PBE+D3(BJ) run on 3R-MoS2 (R3m, No. 160) (remark: without LO-TO splitting) finished: ω_max(Γ) = 463 cm-1 [experiment: MoS2 (P63/mmc): highest zone-centre phonon = 470 cm⁻¹ (300 K, infrared reflectivity)]
DFT (PBE) run on KLiZrS3 (Cmcm, No. 63) finished: CBM effective mass = 0.60 m_e
DFT (PBEsol) run on LaFeSc2O6 (I-42m, No. 121) (remark: not the ground state) finished: a-axis length = 5.510 Å, c = 7.898 Å, ρ = 5.273 g/cm^3, ⟨d_NN⟩ = 2.086 Å
DFT (PBE) run on WVS2Se2 (P3m1, No. 156) finished: net magnetic moment μ = 0.14 Bohr magnetons per atom
PET-MAD-S 1.6 (machine-learned potential) run on ordered Hf0.5Zr0.5Se2 (R-3m, No. 166) finished: volume = 22.3 A^3/atom
r2SCAN meta-GGA run on Na2O (Fm-3m, No. 225), +2.4% [111] uniaxial strain finished: calculated minimum vertical band gap = 2.562 eV
DFT (PBE) run on ordered AlP0.25As0.75 (Amm2, No. 38) finished: v_L (polycrystal) = 6.181 km s⁻¹, transverse wave speed c_T in a polycrystalline solid = 3.549 km s⁻¹, Debye temperature (elastic) = 413.6 K
GFN1-xTB (tight binding) run on α-GaN, (0001) in-plane biaxial strain of -1% finished: volume = 12.8 A^3/atom [experiment: unstrained GaN (P63mc): volume = 11.52 Å³/atom (diffraction)]
PBE+U run on V7MnO12 (R-3) finished: highest spin magnetic moment among all atomic sites = 4.670 μ_B
PBE+D4 run on AgGaSSe (P3m1, No. 156), in the InGaSSe lattice finished: density of states N(E) averaged over approximately E_F ± 0.2 eV = 0.713 states/eV per atom
TPSS run on ScTaO4 (Pc, No. 7) finished: calculated minimum vertical band gap = 3.189 eV
HSE06 hybrid DFT run on YScSi2O7 (C2, No. 5), (001) in-plane biaxial strain of +2% finished: calculated minimum vertical band gap = 6.449 eV
r2SCAN meta-GGA run on YLuB4C4 (P4/m, No. 83) finished: formation enthalpy = -0.56 eV per atom
HSE06 hybrid DFT run on ZrSSe, sheet, on the lattice of PtSSe finished: calculated minimum vertical band gap = 2.007 eV
SevenNet-0 (machine-learned potential) run on Sc3AlO6 (R3, No. 146) finished: C44 = 88.91 GPa, ν (Hill average) = 0.298, v_L (polycrystal) = 8.724 km s⁻¹, transverse wave speed c_T in a polycrystalline solid = 4.679 km s⁻¹, Debye temperature (elastic) = 697.9 K
DFT-LDA run on SnBi4Te7 (P-3m1, No. 164) finished: volume = 32.6 A^3/atom
DFT-LDA run on TiSiO4 (F-43m, No. 216) finished: CBM effective mass = 3.25 m_e
r2SCAN meta-GGA run on BaPbSn2O6 (I-42m, No. 121) (remark: doubtful: it includes the strain energy of another functional's geometry) finished: formation enthalpy = -2.02 eV per atom
r2SCAN+D3(BJ) run on SnF2Br2 (Cmmm, No. 65), (010) in-plane biaxial strain of -2.4% finished: volume = 26.4 A^3/atom
DFT (PBEsol) run on Ti2Nb3VN6 (P3m1, No. 156) finished: volume = 9.8 A^3/atom
DFT (PBE) run on Cs5Ag3 (P3m1, No. 156) finished: volume = 69.2 A^3/atom
PET-OMat-S (machine-learned potential) run on Mg2Zn3S4Se (R3m) finished: minimum optical phonon frequency ω_min at the Γ point (imaginary modes negative) = 38.49 cm-1
r2SCAN+D3(BJ) run on In3GaTe2Se2 (P3m1, No. 156), -1% [1-100] uniaxial strain finished: CBM effective mass = 0.11 m_e
DFT-LDA run on RbCuPb2Cl6 (P4/mmm, No. 123) (remark: doubtful) finished: direction-averaged hole mass m_h (harmonic mean) = 3.751 m_e
r2SCAN+D3(BJ)-ATM run on TiSiC2 (R3m, No. 160) finished: minimum optical phonon frequency ω_min at the Γ point (imaginary modes negative) = 179.5 cm-1
B3LYP run on Cu2InGaO4 (P-3m1, No. 164) finished: calculated E_g = 2.31 eV
r2SCAN meta-GGA run on HfZr2TiO8 (I-4, No. 82), +2% [110] uniaxial strain finished: calculated minimum vertical band gap = 3.908 eV
DFT-LDA run on NiPd (P4/mmm, No. 123), P4/mmm configuration, 22% heteroatomic pairs finished: density of states N(E) averaged over approximately E_F ± 0.4 eV = 1.561 states/eV per atom, spin polarisation near the Fermi level = -41.20 %, highest spin magnetic moment among all atomic sites = 0.684 μ_B
PBE+U run on GdIrRh2Ge2 (Imma, No. 74) finished: net magnetic moment μ = 1.18 Bohr magnetons per atom
DFT (PBE) run on Co2OS (P3m1, No. 156) finished: net magnetic moment μ = 0.52 Bohr magnetons per atom
DFT (PBE) run on Ir3Te5Se (Cm, No. 8), (010) in-plane biaxial strain of -0.8% finished: volume = 23.6 A^3/atom
WC run on B1 AlAs finished: density of states N(E) averaged over approximately E_F ± 0.4 eV = 0.374 states/eV per atom